double perovskite Ca2FeReO6: calculated and measured properties

Band gap
- calculated, DFT-r2SCAN: 0.00 eV
- calculated, DFT-PBE: 0.00 eV
- calculated, vdW-DF2: 0.00 eV
- calculated, r2SCAN+U: 0.14 eV
- calculated, DFT-HSE06: 0.55 eV
- experiment: 0.05 eV (monoclinic double perovskite, approximate, below 150 K, photoelectron spectroscopy)

Bulk modulus
- calculated, r2SCAN+U: 147 GPa
- calculated, DFT-r2SCAN: 175 GPa
- experiment: 189 GPa (powder, 295 K, synchrotron XRD in a diamond anvil cell to about 30 GPa)

Net moment
- calculated, PBE+U: 0.3 μB/atom
- calculated, vdW-DF2: 0.1 μB/atom
- calculated, DFT-r2SCAN: 0.3 μB/atom
- calculated, r2SCAN+U: 0.3 μB/atom
- calculated, DFT-PBE: 0.3 μB/atom
- experiment: 0.22 μB (saturation moment per atom, double perovskite, 4.2 K, at 5 T)
- experiment: 0.312 μB (saturation moment per atom, polycrystal, 4 K, extraction magnetometry at 30 T)
- experiment: 0.24 μB (saturation moment per atom, double perovskite)